DFT results

KFeHf$_{2}$O$_{6}$ [Amm2, #38] by DFT (PBEsol) (remark: not the ground state) → maximum spin magnetic moment on a single atom 3.891 μB
MnS6F2 [C2/m], -3.6% biaxial strain in the (010) plane, other dimensions held by r2SCAN+SOC → maximum spin magnetic moment on a single atom 4.523 μB, max. abs. orbital moment on a single atom 0.000 μB
1:2 ordered perovskite Ba$_{3}$NiNb$_{2}$O$_{9}$, ε_[11-20] = -0.75%, uniaxial by HSE06 hybrid DFT → maximum spin magnetic moment on a single atom 1.744 μB [measured: unstrained Ba3NiNb2O9 (P-3m1): ordered moment 1.81 μB (for Ni, 2 K, neutron powder diffraction)]
CaMnSb$_{2}$ [P4/nmm, #129], (001) biaxial strain, ε = +1.5% by AM05 → maximum spin magnetic moment on a single atom 3.961 μB
CrHfF$_{6}$ [I4/mmm, #139], AFM, alternating (110) planes by PBEsol+SOC → maximum spin magnetic moment on a single atom 3.714 μB
Ag2Cr3NbS8 [R-3m], spins 120° order by DFT (PBEsol) → maximum spin magnetic moment on a single atom 2.642 μB, magnetic energy difference ΔE vs. the FM-start calculation 23.57 meV per Cr atom, electronic density of states near the Fermi level (within about 0.4 eV) 0.345 states/eV per atom
CuCr$_{4}$AlSe$_{8}$ [F-43m, #216], ε_[110] = +1%, uniaxial by HSE06 hybrid DFT → maximum spin magnetic moment on a single atom 3.198 μB
LiFeBr$_{2}$I$_{2}$ [C2, #5], (001) biaxial strain, ε = +0.75% by r2SCAN meta-GGA → maximum spin magnetic moment on a single atom 3.803 μB, E$_{strain}$ 0.194 meV/atom, mean in-plane stress σ$_{∥}$ (positive = tensile) 0.112 GPa
BaSrCrNbO$_{6}$ [F-43m, #216], AFM, alternating (111) planes by GAM → maximum spin magnetic moment on a single atom 2.900 μB, ΔE vs. ferromagnetic start -28.84 meV per Cr atom
CrN [I4/mmm, #139] by HSE06 hybrid DFT → maximum spin magnetic moment on a single atom 2.677 μB [measured: CrN (phase not stated): ordered moment 2.36 μB (for Cr, 4.2 K, low-temperature distorted phase, neutron diffraction)]
NiTeMoO$_{6}$ [P2$_{1}$2$_{1}$2, #18] by TASK (remark: not the ground state) → maximum spin magnetic moment on a single atom 1.714 μB
La$_{2}$CoO$_{4}$ [Cmce, #64], AFM, alternating (001) planes by DFT (PBEsol) → maximum spin magnetic moment on a single atom 0.964 μB, energy difference ΔE relative to the calculation started from ferromagnetic (FM) order 100.8 meV per Co atom [measured: La2CoO4 (Cmce): ordered moment 2.9 μB (for Co)]
Y5Mo2O12 [C2/m], +1.5% uniaxial strain along [100] by HSE06 hybrid DFT → maximum spin magnetic moment on a single atom 0.345 μB
BaLuFe2O5 (barium lutetium iron oxide) [P4/mmm, No. 123] by PBEsol+SOC → maximum spin magnetic moment on a single atom 2.972 μB, max. abs. orbital moment on a single atom 0.037 μB
KLiMnO$_{2}$ [C2/m, #12], FM state by TASK → maximum spin magnetic moment on a single atom 4.464 μB
LaCrCl$_{2}$F$_{4}$ [I4/mmm, #139], (001) biaxial strain, ε = +2% by r2SCAN+rVV10 → maximum spin magnetic moment on a single atom 2.560 μB, orbital moment of the most magnetic element -0.031 μB, E$_{strain}$ 10.71 meV/atom, mean in-plane stress σ$_{∥}$ (positive = tensile) 3.573 GPa